DFT results

With GGA-PBE, we obtain for the (100) surface of Mg2Ti3O8 (space group C2/m) (4.9 Å film) a calculated band-gap energy of 2.83 eV.

With GGA-PBEsol, we obtain for the (010) surface of marcasite-type copper diselenide (9.2 Å film) a calculated band-gap energy of 0.00 eV. As measured, bulk CuSe2 (Pa-3) has a band gap of 0 eV (a metal, no gap).

With HSEsol, we obtain for Y4In4AlGaN10 (space group P2/m) a calculated band-gap energy of 2.44 eV.

Calculations on B6P5N (space group P31m, #157) with DFT-LDA yield a calculated band-gap energy of 0.86 eV.

Calculations on a sheet of GeSb2STe3 (space group R3m) (1 layer) with DFT-LDA yield a calculated band-gap energy of 0.18 eV.

With GGA-PBE, we obtain for rock-salt PbSe (space group Fm-3m) a calculated band-gap energy of 0.25 eV. In experiments on PbSe (Fm-3m), the band gap is 0.27 eV (powder, diffuse reflectance).

Calculations on the (11-20) surface of CaCuP (space group P63/mmc) (4.0 Å film) with r²SCAN yield a calculated band-gap energy of 1.14 eV. Experimentally, CaCuP (hexagonal, planar Cu-P sheets, P63/mmc) has a band gap of 0.9 eV (film, optical transmission and reflection).

With PBE+D3(BJ), we obtain for a 2D slab of beta-indium monoselenide (1 layer) a calculated band-gap energy of 1.60 eV. As measured, bulk InSe (P63/mmc) has a band gap of 1.34 eV (single crystal, 17 K, optical absorption edge).

With PBE+D3(BJ), we obtain for a 2D slab of Sb2Te3 (antimony(III) telluride) (space group Pnma, #62) (2 layers) (remark: doubtful) a calculated band-gap energy of 0.52 eV. When bulk Sb2Te3 (phase not stated) is measured, the band gap is 0.3 eV (thermal gap, slowly crystallized samples; zero gap also reported).

With GGA-PBEsol, we obtain for O3-potassium chromium disulfide a calculated band-gap energy of 0.94 eV.

Calculations on the (100) surface of Si5C (space group I-4m2, #119) (7.1 Å film, hydrogen-capped) with GGA-PBE yield a calculated band-gap energy of 0.17 eV.

Calculations on the (100) surface of LaSi2TaO8 (space group I-4m2) (6.9 Å film) with GGA-PBE yield a calculated band-gap energy of 3.25 eV.